DFT results

Within r²SCAN+rVV10, CsPb2F5 (I4/mmm) is found to have a volume of 18.6 Å³ per atom. InSnBi (P3m1) was studied in SevenNet-l3i5 (machine-learned potential), where its volume equals 29.4 Å³ per atom. Within GGA-PBEsol, MgGa2SnAs4 (I-42m) is found to have a volume of 25.2 Å³ per atom. Within r²SCAN, MnCr2TaO8 (Cmmm) (remark: not the ground state) is found to have a volume of 10.1 Å³ per atom. Within HISS, RuSnPb (Ima2) is found to have a volume of 20.0 Å³ per atom. Within DFT-LDA, OsHCl6 (C2/m) (remark: doubtful) is found to have a volume of 18.4 Å³ per atom. Within r²SCAN, ordered Hg0.6Zn0.4Te (Imm2) is found to have a volume of 32.5 Å³ per atom. Within EAM (force field), CoNiPt2 (P-1) is found to have a volume of 12.7 Å³ per atom. Ag2Ga2TeSe3 (Fmm2) was studied in PET-MAD-S 1.6 (machine-learned potential), where its volume equals 26.1 Å³ per atom. Within GGA-PBEsol, Ga3PtAg12 (Im-3m) is found to have a volume of 16.3 Å³ per atom. Within PET-OMAD-S (machine-learned potential), Ta2Mo2C3 (C2/m) is found to have a volume of 11.7 Å³ per atom. Pb4CdS5 (I4/m) was studied in PET-OMat-S (machine-learned potential), where its volume equals 25.9 Å³ per atom. Within GGA-PBEsol, V5MoRu2C2N2 (C2) is found to have a volume of 10.7 Å³ per atom. Within rVV10, ordered SiSe0.75S0.25 (C2) is found to have a volume of 25.8 Å³ per atom. Zr2Ti2Te3Se4S (Pm) was studied in r²SCAN+D3(BJ), where its volume equals 25.5 Å³ per atom. Within CHGNet 0.3.0 (machine-learned potential), Sc2AsS (R-3m) is found to have a volume of 19.7 Å³ per atom. Np (P4/nmm) was studied in r²SCAN, where its volume equals 18.1 Å³ per atom. In experiments on Np (Pnma), the volume is 19.22 Å³/atom (diffraction). Within rVV10, Mo2WZrS6Te2 (Cm) is found to have a volume of 21.6 Å³ per atom. Cs2PbSn2Te4 (C2/m) was studied in GGA-PBEsol, where its volume equals 38.4 Å³ per atom. La3Sc3As2S (Cm) was studied in optB88-vdW, where its volume equals 25.7 Å³ per atom. KSmPdO3 (C2/m) was studied in GGA-PBEsol, where its volume equals 15.0 Å³ per atom. Measurements on it find a volume of 15.23 Å³/atom (294 K, diffraction). Within GGA-PBEsol, RhAsS (Pca21) is found to have a volume of 15.9 Å³ per atom. Within SevenNet-0 (machine-learned potential), Mn2FeCo (I-4m2) is found to have a volume of 10.7 Å³ per atom. Within EAM (force field), Ti2FeAl3 (P63/mmc) (remark: doubtful: it relaxed to a cell whose proportions differ from the given one's by over 8%) is found to have a volume of 15.9 Å³ per atom.